DFT results

MoW3O12 [No. 8], +2.4% uniaxial strain along [100] / r2SCAN meta-GGA (remark: doubtful) / hole effective mass (harmonic mean over directions): 1.640 m0
CaIrO3 [Cmcm] / DFT-LDA (remark: doubtful) / atomic volume: 10.8 A^3/atom [measured: volume = 11.31 Å³/atom (205 K, diffraction)]
Al2GaIn2Sb5 [No. 8] / rSCAN / CBM effective mass: 0.05 m0
Ni3SeO6 [R3] / BLYP (remark: not the ground state) / calculated band gap: 0.00 eV